Calculated properties

TiCu5 (F-43m)
functional: DFT (LDA)
average volume per atom: 12.0 Å³/atom

Cd4Zn4SeO7 (Cm), two solute atoms near each other
functional: r²SCAN+D3(BJ)-ATM
remark: doubtful: it includes the strain energy of another functional's geometry
pair interaction energy E_int (negative values indicate attraction): -0.822 eV

Ca3STe2 (11-20) surface (P-3m1), 6.4 Å thick
functional: SCAN+rVV10
calculated band gap E_g: 1.47 eV

Pd5CuIn4 (P4/mmm)
functional: PET-MAD-S 1.6 (machine-learned potential)
formation enthalpy: -0.49 eV per atom

K5AuP2 (P63/mmc), Rb dopant on a K site (next to 7 K and 4 P), 1-in-30 replacement
functional: hybrid DFT (HSE06)
calculated maximum bandgap in the neighbourhood of the Fermi energy: 1.099 eV
calculated occupied-unoccupied gap: 1.099 eV

Ba2Sr6Mg (Immm)
functional: DFT (r2SCAN)
mass density: 2.878 g/cm^3
average nearest-neighbour interatomic distance: 3.987 angstrom
length of lattice vector a: 5.003 angstrom
lattice constant b: 13.69 angstrom
lattice parameter c: 13.90 angstrom
average distance between Ba and its 14 nearest neighbours: 4.412 angstrom

ScTlGeBr6 (11-20) surface (P312), 14.0 Å thick
functional: r²SCAN+D3(BJ)-ATM+SOC
electron affinity (EA): 3.68 eV

1T-PdTe2
functional: vdW-DF3-opt1
near-Fermi-level density of states (DOS, window half-width ≈ 0.4 eV): 0.501 states/eV per atom

ZnSnAsSb (010) surface (Cc), 12.9 Å thick
functional: r²SCAN+SOC
remark: doubtful: it includes the strain energy of another functional's geometry
surface energy: 0.57 J/m^2

Pt2Sn3 (R-3c), Pb dopant on a Sn site, 1-in-18 replacement
functional: optB86b-vdW
near-Fermi-level density of states (DOS, window half-width ≈ 0.4 eV): 0.438 states/eV per atom

VPt8 (110) surface (I4/mmm), 5.9 Å thick
functional: WC
vacuum work function: 5.34 eV

In6N3PAs2 (Cm), neutral antisite P on the N sublattice (site 1 of 3), 36 atoms per supercell, pure elements as reference
functional: optB88-vdW
remark: doubtful: it includes the strain energy of another functional's geometry
E_f: 0.16 eV

Al2PAs (Pmn21), (100) surface, 7.9 Å film
functional: PBEsol+D3(BJ)
remark: doubtful: it includes the strain energy of another functional's geometry
surface energy: 1.09 J/m^2

ordered ZnS0.6Se0.4 (010) surface (Imm2), 9.7 Å thick
functional: DFT (LDA)
electron affinity (EA): 4.10 eV

AgOF (010) surface (C2/m), 4.8 Å thick
functional: DFT (LDA)
IP: 6.04 eV

Ta5As2P3 (P-6m2), neutral Ta vacancy (site 3 of 3), 30-atom cell
functional: hybrid DFT (HSE06)
near-Fermi-level density of states (DOS, window half-width ≈ 0.4 eV): 0.360 states/eV per atom

Ta2Nb5 (R-3m), (10-11) surface, 7.9 Å film
functional: DFT (r2SCAN)
near-Fermi-level density of states (DOS, window half-width ≈ 0.2 eV): 1.203 states/eV per atom

CrRh2Co (100) surface (I4/mmm), 7.4 Å thick
functional: DFT (r2SCAN)
vacuum work function: 4.60 eV

LiAlO2 (I41/amd), (110) surface, 6.9 Å film
functional: SCAN+rVV10
calculated band gap E_g: 3.99 eV

orthorhombic ZnGeN2
functional: DFT (PBEsol)
length of lattice vector a: 5.446 angstrom
lattice constant b: 6.409 angstrom
lattice parameter c: 5.187 angstrom
experimental value: a = 6.45, b = 5.462, c = 5.193 Å (ordered orthorhombic, wurtzite-derived, powder X-ray diffraction, on the paper's own axes)

NiAuSn4 (P4/mmm)
functional: vdW-DF3-opt1
average volume per atom: 22.6 Å³/atom

ScTeI (P3m1), 2D form, 4 monolayers
functional: HSE06+D3(BJ)
remark: doubtful
electron affinity (EA): 3.27 eV

Sc6CuTe2 (P-62m)
functional: r²SCAN+SOC
near-Fermi-level density of states (DOS, window half-width ≈ 0.4 eV): 1.010 states/eV per atom

MgCd3SSe3 (010) surface (Cm), 6.4 Å thick
functional: TASK
electron affinity (EA): 2.75 eV